DFT results

* rhombohedral Cs2N2Te in R-3m: r2SCAN mean atomic volume 36 Å³/atom
* BaSrZnAg in F-43m: WC mean atomic volume 28 Å³/atom
* tetragonal CdHgZn2Te4 (cadmium mercury zinc telluride) in P-42m: PET-OMAD-S (machine-learned potential) mean atomic volume 31 Å³/atom
* orthorhombic intermetallic WPt2Cu in Pmmm: PET-MAD-S 1.6 (machine-learned potential) mean atomic volume 15 Å³/atom
* tetragonal Cs2IKO in P4/mmm: PBEsol mean atomic volume 36 Å³/atom
* monoclinic Cu2ZnSnO4 (copper zinc tin oxide) in C2/m: r2SCAN mean atomic volume 12 Å³/atom
* monoclinic AsBIn3P3 in Cm: PBEsol mean atomic volume 22 Å³/atom
* monoclinic intermetallic BaSr2Ca3Mg6 in C2/m: HSE06 mean atomic volume 35 Å³/atom
* AlB2-type B2Zr: HSE06 mean atomic volume 10 Å³/atom; vs measured: volume = 10.18 Å³/atom (diffraction)
* Mo4GeSn3 in P-6m2: r2SCAN mean atomic volume 18 Å³/atom
* monoclinic BrCl2HK4 in P2/m: PBEsol mean atomic volume 30 Å³/atom
* MoW2N6 in C222, at 0.5 GPa: PET-OMat-S (machine-learned potential) mean atomic volume 21 Å³/atom